First-principles data

cubic Ti6Nb2CN in Fm-3m / r2SCAN+SOC / N(E) within ~0.4 eV of E_F: 0.748 states/eV per atom / ΔH_mix relative to Ti3NbN (Pm-3m) and Ti3NbC (Pm-3m): -8.955 meV atom⁻¹
SrBi2O6 in P-31m / DD-r2SCANH / calculated energy band gap: 3.7 eV; vs experiment: optical gap 2.0 eV (diffuse reflectance)
hexagonal Zr3Rh2NiGa3 in P-62m / DFT-PBEsol / enthalpy of formation: -0.8 eV atom⁻¹
tetragonal In2GaAsBi2 in I-4m2 / DFT-r2SCAN / N(E) within ~0.2 eV of E_F: 0.040 states/eV per atom
trigonal SnGeSi4 in P3m1 / LAK / directional harmonic mean hole mass ⟨1/m_h*⟩⁻¹: 0.190 m₀
NiGa in Cmcm / DFT-r2SCAN / atomic volume: 12 Å³/atom; vs experiment: NiGa (Pm-3m): volume 12.09 Å³/atom (diffraction)
Mo6ZnSi in Pm-3 / rev-vdW-DF2 / N(E) within ~0.2 eV of E_F: 0.446 states/eV per atom
tetragonal Cs2PdCl4 in P4/mmm / AM05 / calculated energy band gap: 1.8 eV
double perovskite MgLa2TiO6 / DFT-HSE06 / atomic volume: 12 Å³/atom; vs experiment: volume 12.10 Å³/atom (diffraction)
tetragonal Co4Rh in I4/m / DFT-PBEsol / N(E) within ~0.4 eV of E_F: 1.299 states/eV per atom / spin polarization around the Fermi energy: -38.76 % / highest zone-center phonon frequency of the computed cell: 248.8 cm⁻¹ / largest atomic spin magnetic moment: 1.760 μ_B
monoclinic Zn2Sn2As3Sb in C2, -0.8% biaxial strain parallel to (001) / HISS / calculated direct band gap: 0.905 eV / total energy per atom referenced to zero strain: 1.247 meV atom⁻¹ / average in-plane stress (σ_xx + σ_yy)/2 (tensile > 0): -0.948 GPa
monoclinic Rb2Cd2SnTe4 in C2/m / DFT (LDA) (remark: doubtful) / directional harmonic mean hole mass ⟨1/m_h*⟩⁻¹: 0.615 m₀
orthorhombic ZnPbGeO4 in Pmc2_1 / r2SCAN+rVV10 / atomic volume: 13 Å³/atom
tetragonal AlP in P4_2/mnm, +1.5% biaxial strain parallel to (100) / DFT (LDA) / calculated direct band gap: 1.482 eV; vs experiment: unstrained AlP (F-43m): smallest direct gap 3.6 eV (298 K, at zone centre)
Ba2Cu2In in Immm / r2SCAN+SOC / enthalpy of formation: -0.2 eV atom⁻¹
triclinic K2TlBiI4Br2 in P1 / DFT-PBEsol / ε_s: 13